Calculated properties

Compound & Space group & Case & Theory & Remark & Result & experimental value \\
\hline
hexagonal Sc₃Si₅ & No. 189 & (202̄1) surface plane & r2SCAN & - & surface energy per unit area 1.17 J m-2 & - \\
tetragonal ZnSiAs₂ & No. 115 & - & G0W0@r2SCAN (with r2SCAN's spin-orbit coupling added) & - & calculated G0W0+SOC direct band gap 1.07 eV; calculated energy of the minimum direct gap above Eg in G₀W₀ with SO coupling 0.13 eV & - \\
rhombohedral MgNi₄O₈ & No. 166 & - & r2SCAN+U & - & bulk modulus K 118 GPa & - \\
monoclinic LaAlN₂ & No. 15 & - & HSE06 & - & magnetic moment 0.00 μB/atom & - \\
tetragonal CaZrSb & No. 129 & spin-orbit: if heavy & the bands' velocities (r2SCAN, with PBEsol's spin-orbit correction) & - & bare plasma frequency from the r2SCAN functional, after any correction for spin-orbit effects 2.64 eV & - \\
triclinic PtGa₂GeS₄ & No. 1 & - & HSE06 & - & calculated smallest direct band-gap energy Eg,dir 2.22 eV & - \\
rhombohedral Cu₁₄Zn₉Si₃ & No. 160 & (112̄0) surface plane & r2SCAN & - & WF 4.73 eV & - \\
triclinic GeSe₂S₈O₁₈F₆ & No. 2 & - & r2SCAN+D4 & - & magnetic moment 0.00 μB/atom & - \\
rhombohedral HfTa₃O₆ & No. 148 & temperature: 300 & r2SCAN & - & lattice thermal conductivity along the most conductive direction at 300 K (BTE, r2SCAN) 14.34 W/m-K; isotropic average of the lattice thermal conductivity tensor at 300 K without isotopic disorder (phonon Boltzmann equation, r2SCAN meta-GGA) 12.91 W/m-K; four-phonon contribution to the total scattering rate of heat-carrying phonons at 300 K (BTE, r2SCAN) 2.4 %; r2SCAN BTE mean free path Λ50 at 50% thermal conductivity accumulation at 300 K 151.2 nm; lattice contribution to the thermal conductivity along a at 300 K (Boltzmann transport, r2SCAN functional) 12.17 W/m-K; κL along b at 300 K (r2SCAN, phonon BTE) 12.17 W/m-K & - \\
cubic CsK₂Sb & No. 225 & (331) surface plane & r2SCAN+rVV10 & - & surface energy per unit area 0.35 J m-2 & - \\
MgZnS2 & P-4m2 & - & G0W0@r2SCAN (with r2SCAN's spin-orbit coupling added) & - & calculated G0W0+SOC direct band gap 4.50 eV; calculated energy of the minimum direct gap above Eg in G₀W₀ with SO coupling 0.00 eV & - \\
Ti5Sn2H8 & P4/mmm & (001) surface & r2SCAN & - & surface energy per unit area 0.84 J m-2 & - \\
Zr6Ti2Re & C2/m & (203) surface & r2SCAN & - & WF 3.45 eV & - \\
tetragonal InGa₄N₅ & No. 82 & temperature: 300 & r2SCAN & - & phonon thermal conductivity along the c axis at 300 K from r2SCAN Boltzmann transport calculations 79.43 W/m-K & InGa4N5 (alloy, P63mc): thermal conductivity = 4.7 W/(m K) (film, doped, 125 nm, along c, 295 K, time-domain thermoreflectance) \\
BaSrGaNbO6 & F-43m & (111) surface & r2SCAN & - & surface energy per unit area 1.40 J m-2 & - \\
monoclinic Ba₅B₄O₁₀F₂ & No. 15 & - & r2SCAN & - & V/N 15.1 Å³/atom & volume = 15.02 Å³/atom (diffraction) \\
tetragonal Mg₂CdSb₆ & No. 98 & - & r2SCAN+rVV10 & - & crystal density 5.32 g/cm³; formation energy with respect to competing phases 29 meV atom⁻¹; cohesion energy 2.57 eV/atom & - \\
sulvanite-type Cu₃NbTe₄ & - & (100) surface plane & r2SCAN & - & VBM depth below vacuum 4.56 eV & - \\
monoclinic Cs₂TlCuVTe₄ & No. 5 & - & r2SCAN & - & crystal density 4.91 g/cm³; formation energy with respect to competing phases 38 meV atom⁻¹; cohesion energy 3.04 eV/atom; total DOS at the Fermi energy 0.32 per eV per atom & - \\
BaCeAs2 & Fd-3m & - & r2SCAN & - & magnetic moment 0.00 μB/atom & - \\
orthorhombic (SF₃)(BF₄) & No. 62 & - & r2SCAN+rVV10 & - & bulk modulus K 15 GPa & - \\
Si2Te3 & P6122 & (10-10) surface & r2SCAN & - & VBM depth below vacuum 5.39 eV & - \\
tetragonal TlGeTe₂ & No. 140 & - & r2SCAN+rVV10 & - & formation enthalpy -0.18 eV/atom & - \\
monoclinic MgZn₃Sb₄ & No. 7 & temperature: 600, bands: hse06, carriers: holes, doping: 19 & phonons at Γ and the response to a field (r2SCAN+rVV10) & - & static dielectric constant used in AMSET 25.6; polar phonon effective energy ħω_eff 16 meV & - \\
hexagonal NbBeB & No. 194 & spin-orbit: if heavy & phonons alone in r2SCAN, at 300 K & - & r2SCAN electron-phonon resistivity at 300 K, SOC-corrected where applicable 11.63 μΩ·cm; conduction-electron mean free path at 300 K calculated with r2SCAN plus any correction for spin-orbit interaction 31.3 nm & - \\
tetragonal CaAg₅Cd & No. 119 & - & phonons alone in r2SCAN, at 300 K & - & r2SCAN electron mean free path at 300 K 18.9 nm & - \\
tetragonal Lu₃Se₄ & No. 139 & - & r2SCAN+rVV10, from the Fermi surface & - & mean plasma energy ħω_p 3.85 eV & - \\
chalcopyrite MgSnAs2 & I-42d & - & HSE06 & - & formation enthalpy -0.38 eV/atom & - \\
orthorhombic Gd₂CrTaO₇ & No. 74 & - & r2SCAN+U & - & bulk modulus K 193 GPa & - \\
orthorhombic SrBe₂Si₂O₇ & No. 31 & - & r2SCAN & without LO-TO splitting & maximum zone-center phonon frequency (no LO-TO splitting) 1059 cm⁻¹ & - \\
cubic Fe₃Ni₂Pd₆Si₂ & No. 217 & - & r2SCAN & - & formation enthalpy -0.30 eV/atom & - \\
K2ZnSb & R3m & - & r2SCAN & - & width of the photon-energy range with indefinite permittivity 0.39 eV; C* 18; L* 64; CIE a* -11; color coordinate b* 15; minimum plasma energy over polarizations 0.63 eV & - \\